crystal  symmetry  case  functional  remark  result  measured
CoLi2GeS4  Pc  temperature: 600 K  DFT (r2SCAN)  -  lattice thermal conductivity 4.3 W/(m K); isotopically pure lattice thermal conductivity 4.3 W/(m K); lattice thermal conductivity in 100 nm grains 2.9 W/(m K); lattice thermal diffusivity 2.1 mm²/s; isochoric heat capacity 2.01 MJ/(m³ K); heat capacity weighted anharmonic linewidth percent of frequency 3.4  -
Ca3GeSe4  Pmm2  temperature: 300 K  r2SCAN+rVV10  -  lattice thermal conductivity 2.6 W/(m K); isotopically pure lattice thermal conductivity 2.7 W/(m K); lattice thermal conductivity in 100 nm grains 2.2 W/(m K); lattice thermal diffusivity 1.7 mm²/s; isochoric heat capacity 1.57 MJ/(m³ K); heat capacity weighted anharmonic linewidth percent of frequency 6.9  -
GaSrPO  P63mc  temperature: 300 K  DFT (r2SCAN)  -  lattice thermal conductivity 11 W/(m K); isotopically pure lattice thermal conductivity 11 W/(m K); lattice thermal conductivity in 100 nm grains 6.5 W/(m K); lattice thermal diffusivity 5.8 mm²/s; isochoric heat capacity 1.84 MJ/(m³ K); heat capacity weighted anharmonic linewidth percent of frequency 0.98  -
VOF  P21  temperature: 300 K  r2SCAN+U  -  lattice thermal conductivity 14 W/(m K); isotopically pure lattice thermal conductivity 14 W/(m K); lattice thermal conductivity in 100 nm grains 9.2 W/(m K); lattice thermal diffusivity 4.6 mm²/s; isochoric heat capacity 2.93 MJ/(m³ K); heat capacity weighted anharmonic linewidth percent of frequency 1.1  -
stannite ZnCu2GeS4  -  temperature: 300 K  DFT (r2SCAN)  -  lattice thermal conductivity (a) 9.7 W/(m K); lattice thermal conductivity (b) 9.7 W/(m K); lattice thermal conductivity (c) 8.3 W/(m K)  -
alpha-AlO2H  -  temperature: 300 K  DFT (r2SCAN)  -  lattice thermal conductivity 29 W/(m K); isotopically pure lattice thermal conductivity 29 W/(m K); lattice thermal conductivity in 100 nm grains 20 W/(m K); lattice thermal diffusivity 9.8 mm²/s; isochoric heat capacity 2.95 MJ/(m³ K); heat capacity weighted anharmonic linewidth percent of frequency 0.71  AlO2H (Pmn21): thermal conductivity 10.9 W/(m K) (polycrystal, 295 K, time-domain thermoreflectance)
Ti6O  P-31m  temperature: 600 K  DFT (r2SCAN)  metallic, and in good metals electrons carry most of the heat; by r2SCAN, their part is 11 W/(m K) at 300 K; the lattice part leaves out scattering by electrons, so may be too high  lattice thermal conductivity (a) 6.8 W/(m K); lattice thermal conductivity (b) 6.8 W/(m K); lattice thermal conductivity (c) 8.6 W/(m K)  -
tetragonal ZrOS  P4/nmm  temperature: 300 K  DFT (r2SCAN)  -  lattice thermal conductivity 16 W/(m K); isotopically pure lattice thermal conductivity 17 W/(m K); lattice thermal conductivity in 100 nm grains 11 W/(m K); lattice thermal diffusivity 6.6 mm²/s; isochoric heat capacity 2.45 MJ/(m³ K); heat capacity weighted anharmonic linewidth percent of frequency 0.94  -
K3Y2ScS6  C2/m  at 600 K  r2SCAN+rVV10  -  lattice thermal conductivity (a) 2.5 W/(m K); lattice thermal conductivity (b) 2.2 W/(m K); lattice thermal conductivity (c) 1.5 W/(m K)  -
MnMgN2  R-3m  temperature: 300 K  DFT (r2SCAN)  -  lattice thermal conductivity (a) 38 W/(m K); lattice thermal conductivity (b) 38 W/(m K); lattice thermal conductivity (c) 24 W/(m K)  -
monoclinic FeAsO4  -  temperature: 300 K  r2SCAN+U  -  lattice thermal conductivity (a) 4.6 W/(m K); lattice thermal conductivity (b) 3.5 W/(m K); lattice thermal conductivity (c) 5.6 W/(m K)  -
CrAlS3  Cmc21  temperature: 300 K  r2SCAN+rVV10  -  lattice thermal conductivity (a) 38 W/(m K); lattice thermal conductivity (b) 2.1 W/(m K); lattice thermal conductivity (c) 27 W/(m K)  -
ordered Sr0.75Ca0.25S  P4/mmm  temperature: 300 K  r2SCAN+rVV10  -  lattice thermal conductivity 9.2 W/(m K); isotopically pure lattice thermal conductivity 9.3 W/(m K); lattice thermal conductivity in 100 nm grains 5.2 W/(m K); lattice thermal diffusivity 6.2 mm²/s; isochoric heat capacity 1.49 MJ/(m³ K); heat capacity weighted anharmonic linewidth percent of frequency 1.2  -
KGa3  I-4m2  at 300 K  DFT (r2SCAN)  -  lattice thermal conductivity 1.3 W/(m K); isotopically pure lattice thermal conductivity 1.3 W/(m K); lattice thermal conductivity in 100 nm grains 1.0 W/(m K); lattice thermal diffusivity 0.79 mm²/s; isochoric heat capacity 1.67 MJ/(m³ K); heat capacity weighted anharmonic linewidth percent of frequency 2.9  -
HfMnCuSe4  Imma  temperature: 300 K  DFT (r2SCAN)  metallic, and in good metals electrons carry most of the heat; the lattice part leaves out scattering by electrons, so may be too high  lattice thermal conductivity 2.7 W/(m K); isotopically pure lattice thermal conductivity 2.7 W/(m K); lattice thermal conductivity in 100 nm grains 1.6 W/(m K); lattice thermal diffusivity 1.5 mm²/s; isochoric heat capacity 1.79 MJ/(m³ K); heat capacity weighted anharmonic linewidth percent of frequency 3.1  -
NdTaO4  P2/c  at 300 K  DFT (r2SCAN)  -  lattice thermal conductivity 7.1 W/(m K); isotopically pure lattice thermal conductivity 7.1 W/(m K); lattice thermal conductivity in 100 nm grains 4.7 W/(m K); lattice thermal diffusivity 3.0 mm²/s; isochoric heat capacity 2.40 MJ/(m³ K); heat capacity weighted anharmonic linewidth percent of frequency 1.8  -